PBEsol predicts that CuNiO2 [No. 98] (ε_biax = +3% in the (100) plane) has a volume of 10.2 Å³ per atom. PBEsol predicts that La2Mn17 [No. 166] (remark: doubtful) has a volume of 12.9 Å³ per atom. HSE06 predicts that In2Ga3Al3As8 [No. 156] (ε_biax = -0.8% in the (10-10) plane) has a volume of 23.9 Å³ per atom. r²SCAN+SOC gives BaZrP2 [No. 166] a volume of 25.0 Å³ per atom. rev-vdW-DF2 predicts that LiGeBiTe3 [No. 156] has a volume of 29.7 Å³ per atom. TM gives Cs4Au2PAs [No. 38] a volume of 34.0 Å³ per atom. r²SCAN+rVV10 gives RuCoCu2Al2 [No. 42] a volume of 13.0 Å³ per atom. Experimentally, Li3PO4 (Pnma) has a volume of 9.93 Å³/atom (diffraction). PBEsol gives lithium orthophosphate [No. 121] a volume of 9.6 Å³ per atom. PBEsol gives In4AlSb2As3 [R3m] a volume of 29.7 Å³ per atom. HSE06 gives Sr2PtCu [No. 194] (ε_biax = -1.5% in the (0001) plane) a volume of 32.1 Å³ per atom. PET-MAD-S 1.6 (machine-learned potential) predicts that Pb2Zn3STe4 [No. 160] has a volume of 32.6 Å³ per atom. Experiment gives SrAl2O4 (P21) a volume of 13.71 Å³/atom (diffraction). rigid-ion Morse (force field) gives monoclinic strontium monoaluminate a volume of 13.3 Å³ per atom.